DFT results

[MACE-MPA-0+D3(BJ) (machine-learned potential)] CO2 in Pnma (remark: doubtful: it relaxed to a cell whose proportions differ from the given one's by over 8%): V/N = 18.0 Å³/atom [observed: CO2 (Pa-3): volume 14.82 Å³/atom (150 K, diffraction)]
[r²SCAN] Ta3Ti3WIr5 in Cmm2, at 5 GPa: V/N = 15.2 Å³/atom
[MACE-MPA-0 (machine-learned potential)] MgSr₄Te₅ in I4/mmm, tetragonal: V/N = 35.9 Å³/atom
[PET-OMat-S (machine-learned potential)] CoTi₂ in I4/mcm, tetragonal: V/N = 14.8 Å³/atom [observed: CoTi2 (Fd-3m): volume 12.70 Å³/atom (diffraction)]
[CHGNet 0.3.0 (machine-learned potential)] MoCrAs₂ in Pmc2₁, orthorhombic, P = 12 GPa: V/N = 14.4 Å³/atom
[GGA-PBEsol] ZnCd₂Te₃ in Immm, orthorhombic: V/N = 25.6 Å³/atom
[WC] Al₂NP in R3m, rhombohedral, P = 4 GPa: V/N = 14.5 Å³/atom
[r2SCAN+rVV10] Pt₄VSSe₉ in P3m1, trigonal: V/N = 20.9 Å³/atom